Calculated properties

* Al4Sb3Se [Pmm2]: r²SCAN softest optical mode frequency at q = 0 (negative if unstable) -30.04 cm-1
* orthorhombic CuGeO3 [Pmma], +1% biaxial strain in the (001) plane, other dimensions held: r2SCAN+D3(BJ) (remark: not the ground state) softest optical mode frequency at q = 0 (negative if unstable) 47.31 cm-1
* HfZrS3Te [P3m1], +1.5% biaxial strain in the (0001) plane: rVV10 (remark: without LO-TO splitting) highest Γ-point phonon frequency 303 cm-1
* tetragonal WPtNi2 [I-4m2]: PBEsol Debye temperature ΘD from the average sound velocity 378.4 K
* trigonal ordered Al0.25Ga0.75P [P3m1]: HSE06 average volume per atom 20 Å^3/atom
* hexagonal CsS [P-6m2]: DD-RSH-CAM theoretical minimum vertical band gap 4.222 eV
* Sr3AsP [Pmmn]: PBEsol formation enthalpy -1.1 eV per atom
* tetragonal LiZnPO4 [I-4], uniaxial strain ε = +0.5% along [100]: PBEsol theoretical minimum vertical band gap 5.111 eV
* tetragonal ordered AlP0.5As0.25Sb0.25 [I-4]: PET-OMat-S (machine-learned potential) Debye temperature ΘD from the average sound velocity 400.2 K
* cubic CaAlLaGa [F-43m]: PBEsol Debye temperature ΘD from the average sound velocity 295.8 K
* Cd2GeSiAs4 [I-42m]: r²SCAN density of states within about 0.2 eV of the Fermi energy 0.124 states/eV per atom
* Al2BAs2Sb [Imm2]: HISS+SOC theoretical minimum vertical band gap 2.358 eV
* tetragonal SrPd2GaP [I4mm]: r2SCAN+SOC formation enthalpy -0.9 eV per atom
* trigonal Hf2ZrCN2 [P3m1]: OFR2 average volume per atom 12 Å^3/atom
* trigonal Al3PN2 [P3m1]: PBEsol softest optical mode frequency at q = 0 (negative if unstable) 114.1 cm-1
* trigonal Mg2SiO4 [P-3m1], biaxial ε∥ = +0.5%, (0001) plane: PBEsol average volume per atom 11 Å^3/atom [expt.: unstrained Mg2SiO4 (Pnma): volume = 10.34 Å³/atom (296 K, diffraction)]
* monoclinic ordered In0.5Ga0.5As0.25Sb0.25P0.5 [Pm], at a pressure of 0.5 GPa: r²SCAN softest optical mode frequency at q = 0 (negative if unstable) 47.63 cm-1
* tetragonal NiPtCu8 [P4/m], biaxial ε∥ = +1.6%, (001) plane: GAM average volume per atom 13 Å^3/atom
* monoclinic NaIn2GaI4 [P2/m]: WC theoretical minimum vertical band gap 1.324 eV
* Tl2ZnGeS4 [I-42m], on the lattice of Tl2CdGeS4: r2SCAN+SOC theoretical minimum vertical band gap 1.039 eV
* Ge3N4 [I-43d]: PET-OMat-S (machine-learned potential) average volume per atom 12 Å^3/atom
* rhombohedral MgSnCl6 [R-3]: HSE06 softest optical mode frequency at q = 0 (negative if unstable) 92.67 cm-1
* tetragonal LiLa2CuO2Se2 [P-4m2]: rMS-RPBEl directionally averaged hole effective mass (harmonic mean) 0.693 mₑ
* tetragonal ordered FrNaTe0.75Se0.25 [I4mm], uniaxial strain ε = +1% along [110]: PBEsol softest optical mode frequency at q = 0 (negative if unstable) 27.73 cm-1
* trigonal Cd2B [P-3m1], at the lattice parameters of Mg2B: LDA density of states within about 0.2 eV of the Fermi energy 0.296 states/eV per atom
* monoclinic VMoSiGe3 [Cm]: r²SCAN average distance from Si to its 10 nearest neighbors 2.653 Å, average distance from Ge to its 10 nearest neighbors 2.688 Å
* tetragonal Fe2B [I4/mcm]: HSE03 density of states within about 0.2 eV of the Fermi energy 0.333 states/eV per atom, spin polarization around the Fermi energy -19.53 %, maximum spin magnetic moment on a single atom 2.928 μB [expt.: ordered moment = 1.9 μB (tetragonal CuAl2-type, for Fe)]
* cubic TaPt3 [Pm-3m]: LDA density of states within about 0.2 eV of the Fermi energy 1.270 states/eV per atom, ⟨vF⟩ 2.510 10⁵ m/s
* cubic MnGa4 [Im-3m], +2% biaxial strain in (111), no Poisson relaxation: MACE-MPA-0 (machine-learned potential) maximum zone-centre vibrational frequency of the computational cell 249.1 cm-1, strain energy 8.126 meV/atom, mean in-plane stress σ∥ (positive = tensile) 3.474 GPa
* tetragonal TiTa2Nb3 [P4/mmm], uniaxial strain ε = +1.5% along [110]: HSE06 softest optical mode frequency at q = 0 (negative if unstable) 39.67 cm-1
* tetragonal CrMn2Ni [P4/mmm], uniaxial strain ε = +1.5% along [100]: PBEsol (remark: doubtful) theoretical VBM–CBM gap 0.0 eV
* tetragonal BaCuGe3 [I4mm]: r²SCAN elastic stiffness c33 108.6 GPa, elastic stiffness c44 51.77 GPa, ν_VRH 0.256, polycrystalline longitudinal elastic wave velocity vl 4.223 km s⁻¹, vt (polycrystal) 2.419 km s⁻¹, Debye temperature ΘD from the average sound velocity 289.2 K